* BiSb3Te6 [Cm], neutral Bi on the Sb site (Bi_Sb) (site 3 of 3), 30 atoms/cell: PBE+D3 DOS near E_F (about ±0.4 eV) 0.182 states/eV per atom
* FeBiI [Pmn2_1], (100) facet, 9.3 Å thin film: PBE total magnetic moment per atom 0.7 μB/atom
* stannous telluride [I4/mmm], substitutional Pb impurity at the Sn site (Pb_Sn), 1-in-16 doping, with +1% equibiaxial strain parallel to (001): mBJ (remark: doubtful: the k-points may have missed a band edge, or a crossing of bands) calculated energy gap between occupied and unoccupied states 0.187 eV
* Heusler Ni2MnSn [Fm-3m]: PBE cell volume per atom 14 Å3/atom; vs experimental value: volume 13.85 Å³/atom (diffraction)
* chalcopyrite CGSe, neutral Cu on the Se site (Cu_Se), 32 atoms/cell: LDA calculated energy gap between occupied and unoccupied states 0.000 eV
* Ga4Te2SeS [P3m1], Zn substituting for Ga (site 1 of 4), 1 in 16: PBE+D3(BJ) energy of substitution 0.4 eV
* CoNiGeSi [P2_1], (100) facet, 4.5 Å thin film: PBE surface energy σ 1.0 J/m²
* fcc aluminium, (110) facet, 14.2 Å thin film: r2SCAN DOS near E_F (about ±0.2 eV) 0.387 states/eV per atom
* Na3AgS2 [Ibam], neutral S vacancy (V_S), 24-site supercell, all Δμ = 0 relative to the elemental phases: PBE (remark: doubtful: it includes the strain energy of another functional's geometry) energy of formation 3.2 eV
* Pt3Ni5Si8 [Pm], substitutional Au impurity at the Ni site (Au_Ni) (site 5 of 5), site fraction 1/10: PBE DOS near E_F (about ±0.4 eV) 0.320 states/eV per atom
* yttrium monoantimonide, thin (001)-oriented layer, about 12 Å thick, with lutetium in place of the outermost yttrium: PBEsol workfunction 4.3 eV
* GeSiN2O [P2_1], (100) facet, 4.8 Å thin film: PBE0@PBE calculated minimum direct band gap 4.943 eV